We ran RS-DDH on Ag2Br4Pb (C2/m) (biaxial ε_∥ = +0.75%, (010) plane) and found that its calculated band gap is 4.08 eV.
We ran HISS on Cu4Si (Im-3m) and found that its calculated band gap is 0.00 eV.
When CdGaInSe2Te2 (C2) (uniaxial [001] strain of -1.2%) is calculated with HSE06, the calculated band gap is 1.75 eV.
When magnesium metastannate (R32) is calculated with evGW@r2SCAN, the calculated band gap is 5.11 eV. In experiments on MgSnO3 (phase not stated), the optical gap is 3.38 eV (film, direct allowed, spray-deposited from 1:1 Mg:Sn solution, annealed at 500 C, Tauc plot).
When ordered Hf0.5Zr0.5Ag (P4mm) is calculated with TASK, the calculated band gap is 0.00 eV.
When Li2NNa (I-4m2) is calculated with PBEsol (remark: doubtful: the gap is so narrow that the bands may be crossed or inverted), the calculated band gap is 0.11 eV.
When CaInLiSc (F-43m) (at the lattice parameters of CaMgScIn) is calculated with SOGGA, the calculated band gap is 0.00 eV.
We ran HSE06 on RuSi2Ti2 (Immm) (+1.6% equibiaxial strain in (001), other strain components zero) and found that its calculated band gap is 0.00 eV.
When Sn2Te2Se (C2/m) is calculated with HSE06, the calculated band gap is 0.00 eV.
We ran HSE06 on Hf2LiGa (Fm-3m) and found that its calculated band gap is 0.00 eV.
We ran HSE06+D3(BJ) on 4H-tin(IV) sulfide and found that its calculated band gap is 2.17 eV. In experiments on it, the band gap is 2.22 eV (4-layer polytype, optical absorption).
When PbSi2Sn3 (Imm2) (biaxial ε_∥ = +3.6%, (100) plane) is calculated with BEEF-vdW, the calculated band gap is 0.00 eV.
When CsRbSZn (F-43m) is calculated with PBEsol, the calculated band gap is 1.71 eV.
When Ag2Se3Si (P2_1/c) (at the lattice parameters of Ag2SiS3) is calculated with LDA, the calculated band gap is 0.57 eV.
When RhPt2Mg3 (P4/mmm) is calculated with HSE06, the calculated band gap is 0.00 eV.
When ottemannite (tin sesquisulfide) (uniaxial [010] strain of +1%) is calculated with HSE06, the calculated band gap is 1.53 eV. As measured, unstrained Sn2S3 (Pnma) has a band gap of 1.09 eV.
We ran r2SCAN on Sn4SSeTe2 (R-3m) (at 3 GPa) and found that its calculated band gap is 0.00 eV.
We ran RS-DDH on cristobalite-type boron arsenate (biaxial ε_∥ = -2.4%, (110) plane) and found that its calculated band gap is 8.20 eV.
When CsRbThSrS4 (P2/m) is calculated with mBEEF, the calculated band gap is 3.02 eV.
When BrH2I3Na2 (Fmm2) is calculated with HSE06, the calculated band gap is 3.99 eV.
We ran N12-SX on ordered InP0.4As0.6 (I-4m2) and found that its calculated band gap is 0.86 eV. As measured, InP0.4As0.6 (alloy, F-43m) has a band gap of 0.79 eV (film, 77 K, photoluminescence).
When gallium sesquisulfide (Imm2) is calculated with mTASK, the calculated band gap is 3.18 eV. In the lab, Ga2S3 (Cc) shows a band gap of 2.8 eV.
We ran LDA on ordered Sc0.875Ga0.125N (P4/mmm) and found that its calculated band gap is 0.00 eV.
When alpha-tungsten carbide is calculated with r2SCAN, the calculated band gap is 0.00 eV. When it is measured, the band gap is 0 eV (a metal, no gap).